Calculated properties

Within DFT-PBE, a (0 0 1)-oriented Hf5CN4 surface (space group I4/m) (film 9.1 angstroms in thickness) is found to have a calculated electronic band gap of 0.00 eV.
beta-indium monoselenide was studied in r2SCAN+rVV10, where its calculated electronic band gap equals 0.79 eV. Experimentally, it has a band gap of 1.34 eV (as the energy of the lowest free exciton, at 17 K, by optical absorption, on a single crystal).
Within DFT-HSE06, Nb2TiVO8 (space group Cm) is found to have a calculated electronic band gap of 0.00 eV.
Within DFT-HSE06, a (1 0 0)-oriented ordered AlP0.5As0.5 surface (space group P-4m2) (film 9.9 angstroms in thickness) is found to have a calculated electronic band gap of 1.51 eV.
Within DFT-PBEsol, a (1 1 0)-oriented chalcopyrite copper indium sulfide surface (film 3.9 angstroms in thickness) is found to have a calculated electronic band gap of 1.40 eV. As measured, bulk CuInS2 (tetragonal, I-42d) has a band gap of 1.5 eV (direct).
The (001) surface of Ti2NbN3 (space group Immm) (13.6 Å film) was studied in DFT-r2SCAN, where its calculated electronic band gap equals 0.00 eV.
Within HSE06@PBE, a slab model of the (10-10) surface of aluminum arsenide (around 14 angstroms thick, outermost arsenic swapped out for antimony) is found to have a calculated electronic band gap of 1.26 eV.
The (100) surface of tetragonal LaOCl (space group P4/nmm) (4.1 Å film) was studied in HSE06@PBE, where its calculated electronic band gap equals 6.92 eV.